r2SCAN gives InAlN2 (Cm, monoclinic) a computed band gap of 1.62 eV. As measured, Al0.5In0.5N (alloy, wurtzite, P63mc) has an optical gap of 2.56 eV (film, sputtered on sapphire, degenerate n-type 10^20-10^21 cm-3, Burstein-Moss shifted).
r2SCAN predicts that CdSiNSb (P3m1, trigonal) (under 0.5 GPa pressure) has a computed band gap of 0.00 eV.
GW (G0W0 from PBE) predicts that ScNbO4 (P-4m2, tetragonal) has a computed band gap of 2.91 eV. In experiments on ScNbO4 (monoclinic wolframite-type, P2/c), the band gap is 4.8 eV (powder, UV-vis diffuse reflectance).
HSE06 gives LaCuS2 (P21/c) a computed band gap of 2.21 eV.
MS2 gives YAlO3 (R32) (+2% biaxial strain in the (0001) plane, other dimensions held) a computed band gap of 4.20 eV.
HSE06@PBE gives a sheet of In2BiSbSe3Te3 a computed band gap of 1.03 eV.
PBE gives LiGaO2 (P4/mmm) a computed band gap of 0.86 eV. Experimentally, LiGaO2 (orthorhombic, Pna21) has a band gap of 5.6 eV.
PBE predicts that HfZrO4 (Pban, orthorhombic) has a computed band gap of 4.25 eV.
HSE06@PBE gives Na2MgZnAs2 (P-4m2, tetragonal) (+2% (001) biaxial strain, out-of-plane dimension fixed) a computed band gap of 1.19 eV.
SCAN gives HfSnS4 (Imma, orthorhombic) (under biaxial strain of -2.25% in the (010) plane) a computed band gap of 0.37 eV.
PBEsol gives cristobalite-type BPO4 (I-4, tetragonal) a computed band gap of 7.31 eV.
r2SCAN gives ScInN2 (R-3m, rhombohedral) (under biaxial strain of +2% in the (0001) plane) a computed band gap of 1.55 eV.
PBEsol gives NbV3O8 (Cmmm, orthorhombic) (+1.12% shear deformation between [001] and [010]) a computed band gap of 0.00 eV.
PBEsol predicts that PtH4 (I41md, tetragonal) (under biaxial strain of +1% in the (001) plane) has a computed band gap of 2.26 eV.
r2SCAN gives MgCdHgSe3 (P3m1) (-1.6% biaxial strain in the (11-20) plane) a computed band gap of 0.61 eV.
WC predicts that HgI (P63mc, hexagonal) has a computed band gap of 0.00 eV. Experiment gives HgI (I4/mmm) a band gap of 2.37 eV (at 300 K, by optical absorption, on a single crystal).
HSE06 gives Ga2SbB3N6 (P3m1, trigonal) a computed band gap of 0.00 eV.
HSE06@PBE predicts that MgZnO2 (P3m1, trigonal) (P3m1-type order, 50% pairs of dissimilar atoms) has a computed band gap of 3.47 eV. In experiments on MgZnO2 (alloy, P63mc), the band gap is 4.5 eV (film).
PBE predicts that HfTaNbN3 (Cm, monoclinic) (+1.12% shear deformation between [001] and [010]) has a computed band gap of 0.00 eV.
PBEsol predicts that ZrVCSn (P3m1, trigonal) has a computed band gap of 0.00 eV.
r2SCAN predicts that YSc3Ni4Sb4 (P-43m, cubic) (under 12 GPa pressure) has a computed band gap of 0.40 eV.
LDA predicts that Be3CS (P3m1, trigonal) has a computed band gap of 1.47 eV.
r2SCAN gives Zr3Si3N8 (P-6, hexagonal) (with the lattice vectors of Ge3Si3N8) (remark: doubtful: a control may not isolate what it is meant to, or may not be quite as described) a computed band gap of 1.43 eV.
r2SCAN gives cubic perovskite CaZrO3 (relaxed from Pm-3m) a computed band gap of 3.84 eV.
WC predicts that InAlAsBi (P3m1, trigonal) (with the lattice vectors of InAlAsSb) has a computed band gap of 0.00 eV.
HSE06@PBE predicts that Na2TaNbO6 (R-3) has a computed band gap of 4.23 eV.
PBE gives TaSi3C4 (P3m1, trigonal) a computed band gap of 0.00 eV.
PBEsol gives Sn2Cd2Se3Te (P4/mmm) a computed band gap of 0.00 eV.
PBE0 gives Sn2SeTe (Amm2, orthorhombic) (+3% (001) biaxial strain, out-of-plane dimension fixed) a computed band gap of 1.23 eV.
PBE gives MgZn5O6 (Cm, monoclinic) (under biaxial strain of +2.4% in the (001) plane) a computed band gap of 1.06 eV.
LAK gives CuWO3 (Pm-3m, cubic) a computed band gap of 0.00 eV.
PBE gives SbGa4PAs4 (Cm) a computed band gap of 0.27 eV.